DFT results

half-Heusler MnNiSb (space group F-43m, cubic), Ge substitutional on Sb (Ge_{Sb}), 1 out of 8
functional: GGA-PBEsol
DOS within ~0.4 eV of EF: 0.304 states/eV per atom
spin polarization near the Fermi level: 69.32 %
M_tot per cell: 31 μ_B
maximum local spin moment: 3.615 μ_B

Hg2SeTe (space group P3m1, trigonal)
functional: PET-MAD-S 1.6 (machine-learned potential)
enthalpy of formation: -0.22 eV/atom

rhenium (0001) surface (space group P63/mmc, hexagonal), 11.2 Å thick film
functional: MACE-MPA-0 (machine-learned potential)
surface energy: 2.79 J m⁻²

Ag2BiO3 (space group Pc), Hg substituting for Ag (site 1 of 4), 1 in 8
functional: r2SCAN+D3(BJ)
calculated largest energy gap near the Fermi level: 0.664 eV
calculated electronic gap between occupied and empty levels: 0.000 eV
experiment: Ag2BiO3 (Pnn2): optical gap = 1.25 eV (roughly, at an unstated temperature, by spectroscopic ellipsometry, on a polycrystal)

SSe3Tl4 (space group Fmm2, orthorhombic)
functional: rev-vdW-DF2
mixing enthalpy with respect to I4/mcm TlSe and I4/mcm TlS: 3.401 meV/atom

Na6O2BrCl (space group Fm-3m), neutral Br-on-Cl antisite, 40-atom cell, from the pure elements
functional: PBE+D3
remark: doubtful: it includes the strain energy of another functional's geometry
E_f: 0.24 eV

alpha-CsCl (space group Pm-3m), (110) surface, 14.1 Å film
functional: HSE
E_vac − E_CBM: 0.92 eV

CSi3 (space group R3m, rhombohedral)
functional: PBE+D4
DOS within ~0.2 eV of EF: 0.221 states/eV per atom
Fermi velocity averaged over the Fermi surface: 7.906 10⁵ m/s

S3SeSn2 (space group Imm2, orthorhombic), Al substitutional on Sn (Al_{Sn}) (next to 4 S and 2 Se), 1 out of 8
functional: GGA-PBEsol
cell parameter a: 7.171 Å
b-axis lattice constant: 7.483 Å
lattice constant c: 10.42 Å
mean distance between the dopant and its 6 nearest neighbours: 2.501 Å
per-atom volume change ΔV/V0: -2.814 %

CuInSSe (space group Cc, monoclinic)
functional: GGA-PBE
minimum nearest-neighbour distance: 2.305 Å

AgAlF5K (space group Pmmm, orthorhombic)
functional: r²SCAN
remark: doubtful: it includes the strain energy of another functional's geometry
enthalpy of formation: -2.97 eV/atom

Ge4S2SeTe (space group Cm, monoclinic)
functional: GLLB-SC
harmonic average of the effective mass of holes over crystal directions: 1.274 m_0

W2S3Te (space group Pmn21), sheet, 4 layers
functional: PBE+D3(BJ)
avg. NN distance rNN: 2.458 Å
out-of-plane distance between the outermost atoms: 22.76 Å
mean spacing of neighbouring layers: 6.409 Å

S5Se3Sn4 (space group R3m, rhombohedral), neutral missing Se atom (v_{Se}), supercell of 24 atoms
functional: r²SCAN
calculated largest energy gap near the Fermi level: 0.234 eV
calculated electronic gap between occupied and empty levels: 0.234 eV
experiment: undoped SnS1.25Se0.75 (alloy, P-3m1): optical gap = 1.71 eV (300 K, piezoreflectance)

Ba2SnPbS4 (space group P21)
functional: LDA
CBM effective mass: 0.33 m_0

BiGeSbTe4 (space group R3m, rhombohedral)
functional: LDA
arithmetic mean of the Voigt and Reuss shear moduli: 27.83 GPa
E_Hill: 68.62 GPa
c11: 87.24 GPa
c12: 21.87 GPa
c13: 29.08 GPa
c33: 56.35 GPa

rutile manganese(II) fluoride (001) surface, 5.0 Å thick film
functional: GGA-PBEsol
remark: not the ground state
IP: 4.62 eV

B2LaRh6Y (space group P4/mmm, tetragonal)
functional: SevenNet-l3i5 (machine-learned potential)
c44: 25.68 GPa

scotlandite (lead sulfite), (010) surface plane, 5.3 Å thick film
functional: HSE06@PBE
calculated E_gap: 4.38 eV

CNNb2 (10-10) surface (space group P-3m1, trigonal), 10.4 Å thick film
functional: GGA-PBE
remark: doubtful: it includes the strain energy of another functional's geometry
surface energy: 2.22 J m⁻²

lanthanum yttrium oxide (space group P3m1, trigonal), Zr substitutional on Y (Zr_{Y}), 1 out of 6
functional: PBE+rVV10L
remark: doubtful: it includes the strain energy of another functional's geometry
substitutional energy: 2.21 eV

Bi3SbSeTe5, two-dimensional structure
functional: HSE06@PBE
remark: doubtful
E_vac − E_CBM: 4.42 eV

ZnGa2S4 (space group R-3m)
functional: r2SCAN+D3(BJ)
volume per atom: 20.1 Å³/atom

B20 nickel monosilicide (001) surface, 8.9 Å thick film
functional: GGA-PBE
remark: doubtful: it includes the strain energy of another functional's geometry
surface energy: 0.74 J m⁻²

TiAl3 (space group C2/m), Ta substituting for Ti, 1 in 8
functional: GGA-PBE
substitutional energy: 0.61 eV

Cu2PdSn (space group P21/m)
functional: r²SCAN
minimum nearest-neighbour distance: 2.544 Å

MoS4V (space group P-6m2, hexagonal), Te substitutional on S (Te_{S}) (next to 3 Mo), 1 out of 16
functional: r2SCAN+D3(BJ)
DOS within ~0.4 eV of EF: 0.205 states/eV per atom
spin polarization near the Fermi level: -37.25 %
M_tot per cell: 3.631 μ_B
maximum local spin moment: 0.842 μ_B

Si3GeSn2 (space group P3m1)
functional: revTPSS
enthalpy of formation: 0.12 eV/atom

zuktamrurite (iron diphosphide)
functional: LDA
remark: doubtful: it includes the strain energy of another functional's geometry
enthalpy of formation: -0.75 eV/atom
experiment: formation enthalpy = -192 kJ/mol (298 K)

tetragonal silver gallium sulfide
functional: GGA-PBEsol
cell parameter a: 5.650 Å
lattice constant c: 10.49 Å
calculated density: 4.796 g/cc
avg. NN distance rNN: 2.340 Å
mean S–neighbor distance (4 nearest neighbors): 2.394 Å
experiment: a = 5.755 Å, density = 4.58 g/cm³

wurtzite aluminum nitride (11-20) surface, 7.8 Å thick film
functional: GGA-PBE
surface energy: 2.23 J m⁻²

GaIn4P5 (11-20) surface (space group R3m, rhombohedral), 6.2 Å thick film
functional: PBE+D3(BJ)
IP: 5.39 eV